Computed values

formula, space group, case, functional, remark, result, expt.
CuPt-ordered AlGaAs2, R3m, -, MACE-MPA-0 (machine-learned potential), -, atomic volume 23.5 A^3/atom, -
hexagonal iron germanide, -, ferromagnetically ordered, DFT-PBE, -, electronic density of states near the Fermi level (within about 0.4 eV) 0.821 states/eV per atom; spin polarization near EF -46.70 %; maximum atom-resolved spin moment 1.431 μ_B, "FeGe (hexagonal, P6/mmm): ordered moment 1.7 μB (for Fe, neutron diffraction)"
ordered Hf0.25Ti0.75Si, Pm, "Pm-ordered, unlike-pair fraction 30%", DFT-PBE, -, ΔEf -0.77 eV atom⁻¹, -
SnGeO2, P4/nmm, +3% biaxial strain in the (001) plane, DFT (LDA), -, atomic volume 15.6 A^3/atom, -
ordered Sn0.25Ge0.25Si0.5O2, Imm2, +1% [010] uniaxial strain, DFT-PBEsol, -, calculated Eg 2.51 eV, -
YAl3N4, C2/m, -, DFT-PBE, -, calculated direct band gap 1.890 eV, -
FePO3, R3m, -, RPBE, -, net magnetization 0.00 Bohr magnetons per atom, -
InSn3, Fm-3m, +1.6% [111] uniaxial strain, r2SCAN+rVV10, doubtful, Fermi-surface average of vF 10.84 10⁵ m/s, -
lanthanum oxytelluride, I4/mmm, "+2% biaxial strain parallel to (001), zero out-of-plane strain", PET-OMat-S (machine-learned potential), -, "energy difference ΔE with respect to the unstrained lattice 10.66 meV atom⁻¹; average in-plane normal stress (+ tensile, − compressive) 3.617 GPa", -
Na4MgTe2Cl2, I4/mmm, -1.5% [110] uniaxial strain, DFT-PBEsol, -, calculated direct band gap 1.236 eV, -
Co2FeAl, Cmcm, -, SCAN, -, electronic density of states near the Fermi level (within about 0.4 eV) 0.266 states/eV per atom; spin polarization near EF 55.87 %; maximum atom-resolved spin moment 2.882 μ_B, "CoFe0.5Al0.5 (Pm-3m): ordered moment 2.68 μB (film, 10 nm, for Fe, 300 K, XMCD sum rules)"
ScSb2S4I, P4/mmm, -, DFT-PBEsol, -, calculated Eg 0.00 eV, -